First-principles data

BClLa₂ (#166) by DFT (PBEsol) (remark: without LO-TO splitting) → highest zone-center phonon frequency 385 cm-1
GaNbO₄ (gallium niobate) (#63), lattice fixed to that of LuNbO₄ by r2SCAN+D3(BJ) (remark: without LO-TO splitting) → highest zone-center phonon frequency 890 cm-1
CGe₂Hf₃Pt₃ (#119), lattice fixed to that of Ti₃Pt₃Ge₂C by DFT (PBEsol) (remark: without LO-TO splitting) → highest zone-center phonon frequency 327 cm-1
CaO₆SrZr₂ (#44), lattice fixed to that of SrCaTi₂O₆ by hybrid DFT (HSE06) (remark: without LO-TO splitting) → highest zone-center phonon frequency 956 cm-1
Ag₂Ga₂SSe₃ (#5) by SevenNet-0 (machine-learned potential) (remark: without LO-TO splitting) → highest zone-center phonon frequency 292 cm-1
Ag₂GeS₄Si (#42) by DFT (PBEsol) (remark: without LO-TO splitting) → highest zone-center phonon frequency 509 cm-1
S (Cmme) by HSE06+D3 (remark: without LO-TO splitting) → highest zone-center phonon frequency 773 cm-1; vs experimental value: S (orthorhombic S8, Fddd): highest zone-centre phonon = 470 cm⁻¹ (powder, Raman)
AsBaBrMg (#129), (110) biaxial strain, ε = +2% by PET-OMAD-S (machine-learned potential) (remark: without LO-TO splitting) → highest zone-center phonon frequency 262 cm-1
AuSn (Pnma) by DFT (PBEsol) (remark: without LO-TO splitting) → highest zone-center phonon frequency 151 cm-1
ZrTi2Pd3Si3 (P3m1) by DFT (r2SCAN) (remark: without LO-TO splitting) → highest zone-center phonon frequency 318 cm-1
stannite-type silver zinc tin sulfide, +1.5% biaxial (001) strain at constant perpendicular cell length by DFT (PBEsol) (remark: without LO-TO splitting) → highest zone-center phonon frequency 315 cm-1
CoAsS (cobalt arsenic sulfide) (#31), under +1.2% shear between [010] and [001] by DFT (r2SCAN) (remark: without LO-TO splitting) → highest zone-center phonon frequency 391 cm-1
15R-silicon carbide, +0.8% uniaxial strain parallel to [11-20] by DFT (PBEsol) (remark: without LO-TO splitting) → highest zone-center phonon frequency 920 cm-1; vs experimental value: unstrained SiC (15R, R3m): highest zone-centre phonon = 965 cm⁻¹ (Raman)
S₂SeTeZr₂ (#156), (0001) biaxial strain, ε = +0.5% by r2SCAN+D3(BJ) (remark: without LO-TO splitting) → highest zone-center phonon frequency 317 cm-1
F₆K₂MgZn (#225), lattice fixed to that of MgZnTl₂F₆ by DFT (r2SCAN) (remark: without LO-TO splitting) → highest zone-center phonon frequency 476 cm-1
AlSm₂Zn (#123), lattice fixed to that of Sm₂ZnIn by hybrid DFT (HSE06) (remark: doubtful: a control may not isolate what it is meant to, or may not be quite as described; without LO-TO splitting) → highest zone-center phonon frequency 168 cm-1